* V3B4 [No. 71]: HISS cell volume per atom 8 Å³ per atom; vs experimental value: volume = 8.62 Å³/atom (295 K, diffraction)
* Sr2Fe2OS2H2 [No. 139]: DFT-PBEsol cell volume per atom 15 Å³ per atom
* Rh3Zn [No. 194]: DFT-PBEsol cell volume per atom 13 Å³ per atom
* In2GaAl3N6 [No. 157]: DFT-r2SCAN cell volume per atom 12 Å³ per atom
* YPd2Al [No. 194], at 9 GPa: DFT-r2SCAN cell volume per atom 17 Å³ per atom
* MnIr3 [No. 123], +2.25% biaxial strain in the (110) plane: PET-OMat-S (machine-learned potential) (remark: not the ground state) cell volume per atom 14 Å³ per atom
* Ti4S5Te3 [No. 156], +1.2% uniaxial strain along [11-20]: rVV10 cell volume per atom 23 Å³ per atom
* GaNbO4 [No. 216], +1.5% uniaxial strain along [110]: DFT-PBEsol cell volume per atom 25 Å³ per atom; vs experimental value: unstrained GaNbO4 (C2): volume = 12.59 Å³/atom (diffraction)
* Pd3In [Pm-3m]: PET-MAD-S 1.6 (machine-learned potential) cell volume per atom 16 Å³ per atom
* Ga6AlAsSb6 [No. 44], +1% uniaxial strain along [100]: DFT-PBEsol cell volume per atom 28 Å³ per atom
* Zr3NbC4 [No. 65]: DFT-HSE06 cell volume per atom 12 Å³ per atom
* Ni5Si [No. 65]: MACE-MPA-0 (machine-learned potential) cell volume per atom 11 Å³ per atom
* CaRhCoP2 [No. 119]: DFT-r2SCAN cell volume per atom 15 Å³ per atom
* CsNaCdO2 [No. 12]: DFT-HSE06 cell volume per atom 19 Å³ per atom
* CuAu-ordered CuInS2 [P-4m2]: WC cell volume per atom 21 Å³ per atom; vs experimental value: CuInS2 (I-42d): volume = 21.20 Å³/atom (diffraction)
* CsBe4P3 [P4/mmm], at 4 GPa: DFT-HSE06 cell volume per atom 16 Å³ per atom